How well do first-principles methods describe Fe2SiS4 (Pnma)?

Band gap
- calculated, r²SCAN: 0.44 eV
- calculated, HSE: 2.26 eV
- measured: 1.54 eV (direct)

Volume
- calculated, r²SCAN: 18.2 Å³/atom
- measured: 18.54 Å³/atom (diffraction)